Computed values

compound & symmetry & case & lab value & theory & remark & result \\
\hline
GdAgOSe & P4/nmm, #129 & +3% equibiaxial strain in (001) & - & DFT-PBEsol & - & lattice constant a 4.065 Å; lattice constant c 8.867 Å; density 8.160 g/cm³; mean distance to the nearest neighbour 2.515 Å; shortest distance from Se to its first shell of neighbours 2.734 Å; longest distance from Se to its first shell of neighbours 2.734 Å \\
MoFe$_4$Au & F-43m, #216 & - & - & DFT-PBEsol & doubtful & lattice constant a 6.646 Å; density 11.68 g/cm³; mean distance to the nearest neighbour 2.483 Å; shortest distance from Au to its first shell of neighbours 2.756 Å; longest distance from Au to its first shell of neighbours 2.878 Å \\
Cd$_3$Hg$_2$Se$_2$Te$_3$ & Cm, #8 & +1.6% equibiaxial strain in (001) & - & DFT-r2SCAN & - & lattice constant a 7.977 Å; lattice constant b 4.605 Å; lattice constant c 18.40 Å; density 6.350 g/cm³; mean distance to the nearest neighbour 2.756 Å; shortest distance from Cd to its first shell of neighbours 2.659 Å \\
CaMgAsO4F & C2/c & - & a = 6.691, b = 8.958, c = 7.577 Å (powder X-ray diffraction, on the paper's own axes), density 3.77 g/cm³ (tilasite, single crystal) & DFT-HSE06 & - & lattice constant a 6.728 Å; lattice constant b 8.962 Å; lattice constant c 7.124 Å; density 3.750 g/cm³; mean distance to the nearest neighbour 1.820 Å; β of the conventional cell 113.6 ° \\